tetragonal TaVC₂ [#123]
functional: WC
cell volume per atom: 10.1 Å3/atom

tetragonal AgSrSeH [#129]
functional: DFT (PBE)
cell volume per atom: 20.2 Å3/atom

tetragonal Al₆Cu₂Ru [#139], at 1.5 GPa
functional: DFT-LDA
cell volume per atom: 15.5 Å3/atom

β-tridymite SiO₂ [#194], -1% uniaxial strain along [1-100]
functional: non-SCC DFTB (tight binding)
cell volume per atom: 16.2 Å3/atom
measured: unstrained SiO2 (P63/mmc): volume 15.23 Å³/atom (diffraction)

calcite-type InBO₃ [#167], -1.5% biaxial strain in the (10-10) plane
functional: DFT (PBEsol)
cell volume per atom: 10.3 Å3/atom
measured: unstrained InBO3 (R-3c): volume 10.36 Å³/atom (296 K, diffraction)

orthorhombic ZnHg₄Te₅ [#44]
functional: vdW-DF-cx
cell volume per atom: 32.8 Å3/atom

tetragonal GaCuSe₂ [#123]
functional: PET-OMat-S (machine-learned potential)
cell volume per atom: 18.7 Å3/atom
measured: GaCuSe2 (I-42d): volume 21.76 Å³/atom (293 K, diffraction)

alpha-AlAsO₄, -1.6% uniaxial strain along [0001]
functional: PET-OMat-S (machine-learned potential)
cell volume per atom: 14.5 Å3/atom
measured: unstrained AlAsO4 (P3121): volume 13.66 Å³/atom (diffraction)

orthorhombic AgAu₇ [#47], +1.5% uniaxial strain along [001]
functional: DFT (PBEsol)
cell volume per atom: 17.0 Å3/atom

tetragonal TaBiPb₂O₆ [#123]
functional: DFT (r2SCAN)
cell volume per atom: 15.3 Å3/atom

monoclinic Ge₃Sn₃N₈ [#6]
functional: PET-OMat-S (machine-learned potential)
cell volume per atom: 14.9 Å3/atom

hexagonal PtLi [#187]
functional: DFT (r2SCAN)
cell volume per atom: 13.7 Å3/atom
measured: volume 13.62 Å³/atom (diffraction)

tetragonal Ti₂ZrBa₃O₉ [#99]
functional: rigid-ion Morse (force field)
remark: doubtful
cell volume per atom: 13.5 Å3/atom

W [Im-3m]
functional: DFT (PBE)
cell volume per atom: 16.2 Å3/atom
measured: volume 15.85 Å³/atom (298 K, diffraction)

monoclinic Ni₂CoFe₃ [#12], +3% biaxial strain in the (001) plane
functional: DFT (PBE)
cell volume per atom: 11.6 Å3/atom

cubic perovskite PbCsCl₃
functional: RPBE
cell volume per atom: 40.1 Å3/atom
measured: volume 35.22 Å³/atom (diffraction)

orthorhombic TaPb₂ScO₆ [#38], +2% biaxial strain in the (001) plane
functional: DFT (PBE)
cell volume per atom: 14.6 Å3/atom

trigonal AlGa₂N₃ [#156]
functional: DFT-LDA
cell volume per atom: 11.1 Å3/atom

hcp Pd [P63/mmc], at 4.5 GPa
functional: GFN1-xTB (tight binding)
cell volume per atom: 15.4 Å3/atom
measured: Pd (Fm-3m) at ambient pressure: volume 14.75 Å³/atom (diffraction)

PdAu2In3 [R3m]
functional: PET-OMat-S (machine-learned potential)
cell volume per atom: 23.2 Å3/atom

L10 RhTi, -3% biaxial strain in the (110) plane
functional: revTPSS
cell volume per atom: 14.2 Å3/atom
measured: unstrained RhTi (P4/mmm): volume 14.95 Å³/atom (diffraction)

hexagonal Sn₂Mo [#180], +0.8% biaxial strain in the (0001) plane
functional: DFT (PBE)
cell volume per atom: 20.1 Å3/atom

orthorhombic NbBiSe₄ [#65]
functional: DFT (PBEsol)
cell volume per atom: 27.5 Å3/atom

wurtzite InN [P63mc]
functional: DFT (PBEsol)
cell volume per atom: 15.5 Å3/atom
measured: volume 15.39 Å³/atom (diffraction)